Y3TaO7 (C2221) by MACE-MPA-0 (machine-learned potential) -> atomic volume 13.7 A^3/atom; vs lab value: volume = 13.17 Å³/atom (diffraction)
FeMnO6P2, 2D sheet by r2SCAN meta-GGA -> N(E) within ~0.2 eV of E_F 0.482 states/eV per atom, spin polarisation near the Fermi level -100 %, largest single-site spin moment (m_max) 4.498 μ_B
tetragonal Co2Cu2Ru (I4/mmm), on the lattice of RuRh2Co2 by GGA-PBEsol -> N(E) within ~0.2 eV of E_F 1.122 states/eV per atom, spin polarisation near the Fermi level -32.16 %, largest single-site spin moment (m_max) 1.634 μ_B
trigonal In8SSe6W (P3m1) by DFT-LDA (remark: doubtful: it includes the strain energy of another functional's geometry) -> ΔH_f -0.17 eV/atom
orthorhombic BaO6PbTi2 (Amm2), +0.8% uniaxial strain along [001] by GGA-PBEsol -> distance from Ba to its farthest first-shell neighbor 2.956 Å, ⟨ε_⊥⟩ -0.110 %
monoclinic ordered Ta1.5Nb0.5TiC3 (C2), at 20 GPa by GGA-PBE -> lattice parameter a 5.321 Å, length of lattice vector b 9.218 Å, unit cell dimension c 5.323 Å, density 10.84 g cm⁻³, mean nearest-neighbor separation 2.153 Å, minimum first-shell coordination distance d_min of C 2.136 Å
spinel CuS4Ti2 (Fd-3m), at 1.5 GPa by SevenNet-l3i5 (machine-learned potential) -> atomic volume 17.6 A^3/atom; vs lab value: CuS4Ti2 (Fd-3m) at ambient pressure: volume = 17.89 Å³/atom (293 K, diffraction)
orthorhombic FeGeSi (Ima2), no spin by GGA-PBE (remark: doubtful) -> N(E) within ~0.4 eV of E_F 0.807 states/eV per atom